First-principles data

crystal	space group	case	method	remark	result	experimental value
Ca6Al2O	C2/m	N substituting for O, 1 in 4	DFT (r2SCAN)	-	ΔE_sub 3.4 eV	-
BaSbAsP	C2, #5	-	DFT (r2SCAN)	-	average volume per atom 29 Å^3/atom	-
Sc4N2Se3	C2/m	(010) surface, 5.5 Å film	hybrid DFT (HSE06)	-	computed band gap 1.5 eV	-
Ga5AlP5As	P3m1	neutral Ga vacancy (site 1 of 5), 48-atom cell, from the pure elements	LAK	doubtful: it includes the strain energy of another functional's geometry	E_form 4.8 eV	-
tantalum triselenide (TaSe3)	P21/m, #11	Y incorporated on the Ta sublattice (site 2 of 2), 1 of 8 replaced	hybrid DFT (HSE06)	doubtful: it includes the strain energy of another functional's geometry	ΔE_sub -1.1 eV	-
Hf2Pt2AlSb	I-42d, #122	-	DFT (r2SCAN)	-	formation enthalpy -1.1 eV atom⁻¹	-
Hf3P	Cmcm	(010) surface, 15.4 Å film	WC	-	density of states N(E) averaged over approximately EF ± 0.2 eV 0.917 states/eV per atom	-
ordered Cd0.2Zn0.8S	Cm, #8	neutral H at an interstitial site, supercell of 30 atoms	optB88-vdW	-	computed largest energy gap near the Fermi level 1.568 eV; computed energy of the lowest unoccupied state relative to the highest occupied state 0.000 eV	Cd0.2Zn0.8S (alloy, F-43m): band gap 3.25 eV (film, 190 nm, optical absorption)
NbNi2Si2	I4/mmm, #139	Co incorporated on the Ni sublattice, 1 of 10 replaced	r2SCAN+rVV10	-	density of states N(E) averaged over approximately EF ± 0.4 eV 0.475 states/eV per atom; spin polarization near EF -8.74 %; net spin magnetization integrated over the cell 2.389 μB; largest on-site spin moment 1.044 μB	-
AgCuF6	R-3	(11-20) surface, 13.1 Å film	DFT (PBEsol)	-	WF 8.8 eV	-
Fe3C-type Pt3Si	-	(100) slab, 13.8 Å thin film	r2SCAN+rVV10	doubtful: it includes the strain energy of another functional's geometry	surface energy per unit area 2.1 J/m²	-
zirconia (ZrO2)	-	slab cut parallel to the (110) plane, thickness t ≈ 7 Å	hybrid DFT (HSE06)	-	computed band gap 5.2 eV	-
Zr2Ta2AlC3	P3m1, #156	Ge incorporated on the C sublattice (site 4 of 6), 1 of 24 replaced	DFT (r2SCAN)	-	length of lattice vector a 3.235 Å; lattice constant c 24.93 Å; average bond length at the dopant site (6 nearest neighbors) 2.457 Å; ΔV/V (per-atom volumes) 1.594 %	-
ordered Sn0.5Ge0.5Se2	P1, #1	-	PET-OMat-S+D3(BJ) (machine-learned potential)	-	formation enthalpy -0.2 eV atom⁻¹	-
ZrBrCl	-	neutral Zr monovacancy in a sheet, supercell of 36 atoms	DFT (PBEsol)	doubtful: the run may have ended in a false, metastable or unconverged electronic or spin state	WF 4.5 eV	-
scandium thiophosphate (ScPS4)	-	nanosheet	DFT (LDA)	-	computed largest energy gap near the Fermi level 1.765 eV; computed energy of the lowest unoccupied state relative to the highest occupied state 1.765 eV	-
BeZnTe2	Pna21, #33	(010) slab, 8.2 Å thin film	PBEsol+U	-	electron affinity 3.2 eV	-
Nb5Te	Cmmm, #65	(010) slab, 6.9 Å thin film	r2SCAN+SOC	-	WF 4.8 eV	-
CaPdBi	-	slab cut parallel to the (110) plane, thickness t ≈ 7 Å	DFT (r2SCAN)	-	WF 3.6 eV	-
Ca2Au4Ga3Sn	P-4m2, #115	neutral Au monovacancy (site 2 of 3), 30-atom cell, μi = μi(pure element)	DFT (PBEsol)	doubtful: it relaxed to a cell whose proportions differ from the given one's by over 8%	E_form 1.1 eV	-
Sc4Rh2CuZn	R-3m, #166	neutral Zn monovacancy, supercell of 32 atoms	r2SCAN+D3(BJ)	-	density of states N(E) averaged over approximately EF ± 0.4 eV 0.618 states/eV per atom	-
Ge2Si5C5Sn2	R3m, #160	neutral Ge monovacancy (site 1 of 2), 42-atom cell, μi = μi(pure element)	SevenNet-l3i5 (machine-learned potential)	-	E_form 0.3 eV	-
La2Pt4AgGa3	P-4m2	-	optB88-vdW	-	computed band gap 0.0 eV	-
ordered InP0.8As0.2	C2/m, #12	-	DFT (PBEsol)	-	density of states N(E) averaged over approximately EF ± 0.4 eV 0.485 states/eV per atom	-
strontium orthosilicate (Sr2SiO4)	Fddd, #70	(001) slab, 6.4 Å thin film	PBEsol+D3(BJ)	doubtful: it includes the strain energy of another functional's geometry	surface energy per unit area 1.1 J/m²	-
Sc4NiCu2Ga	R-3m, #166	-	DFT (PBEsol)	-	formation enthalpy -0.4 eV atom⁻¹	-
RhSi3As2	P1, #1	-	DFT (PBEsol)	doubtful	computed largest energy gap near the Fermi level 0.393 eV; computed energy of the lowest unoccupied state relative to the highest occupied state 0.393 eV	-
NbB3	C2/c, #15	W incorporated on the Nb sublattice, 25% W substitution	WC	-	density of states N(E) averaged over approximately EF ± 0.4 eV 0.257 states/eV per atom	-
YZnGa3	-	(100) film, about 8 Å thick	hybrid DFT (HSE06)	-	computed band gap 0.0 eV	-
Ba2Sr3Au2O8	Fmm2, #42	-	DFT (r2SCAN)	-	average volume per atom 16 Å^3/atom	-
Ni2Zr2Ge3	P21/m	Mn substituting for Ni, 1 in 8	PET-OMat-S (machine-learned potential)	-	ΔE_sub 0.7 eV	-
zinc titanium nitride (ZnTiN2)	Pna21, #33	In incorporated on the Ti sublattice, 1 of 8 replaced	PET-OMat-S (machine-learned potential)	-	ΔE_sub 4.7 eV	-